First-principles data

When Rh (R3m) is calculated with r²SCAN, the area-averaged γ of the equilibrium crystal shape (ECS) is 1.81 J/m2, the proportion of the equilibrium particle surface occupied by the dominant facet type is 41 %, the flatness of the Wulff construction is 1.78, the crystal elongation from the Wulff construction is 1 and the 5 nm particle formation energy is 0.311 eV per atom.
When Cu1 Hf1 Lu1 S4(001) (P4₁22, tetragonal) is calculated with r²SCAN, the surface formation energy is 0.66 J/m2.
We ran r²SCAN on Al1 Be2 H1 Os2 Si1 (P1, triclinic) and found that its net magnetization is 0.00 Bohr magnetons per atom.
When UBC (P212121) is calculated with r²SCAN, the heat of formation is -0.33 eV per atom.
We ran r²SCAN on Al1 Ga4 N5 (P-4m2, tetragonal) and found that its V/N is 11.2 Å3/atom.
When Cd2 Lu1 Rh2 (I4/mmm, tetragonal) is calculated with r²SCAN, the heat of formation is -0.50 eV per atom.
When C3 Ta2 W2 (I4/mmm, tetragonal) is calculated with r²SCAN, the net magnetization is 0.00 Bohr magnetons per atom.
We ran G0W0 from r2SCAN on Cd1 Hg1 In1 O14 Ta3 Tl2 (C2/m, monoclinic) and found that its one-shot GW band gap is 1.85 eV.
When Cs2 F2 O11 Sr3 Ti4 (Fmm2, orthorhombic) is calculated with r2SCAN+rVV10, the V/N is 14.0 Å3/atom.
We ran HSE on Al3 I3 Li4 Sb2 Te2 (I-4m2, tetragonal) and found that its calculated Eg (direct) is 2.15 eV.
When LiCaAs (P63mc) is calculated with r2SCAN+rVV10, the D_calc is 3.35 g/cm3, the energy above the convex hull of competing phases is 18 meV/atom and the cohesive energy (E_coh) is 3.52 eV per atom.
When Al3 Ga1 O6 (Pmma, orthorhombic) is calculated with HSE, the net magnetization is 0.00 Bohr magnetons per atom.
When Ag15 Br17 Li3 Sb1 (P31m, trigonal) is calculated with r2SCAN+D4 (remark: the magnetic order is undecided), the net magnetization is 0.06 Bohr magnetons per atom.
We ran r²SCAN on Al1 Ga1 Ni8 (R-3m, rhombohedral) and found that its ferromagnetic stabilization energy relative to the lowest competing magnetic order is 5 meV per magnetic atom.
When Ac1 O1(10-14) (R-3m, rhombohedral) is calculated with r2SCAN+rVV10, the E_vac − EF is 2.85 eV.
We ran r²SCAN on D022 VPt₃ (I4/mmm, tetragonal) and found that its V/N is 14.7 Å3/atom. As measured, VPt3 (I4/mmm) has a volume of 14.58 Å³/atom (diffraction).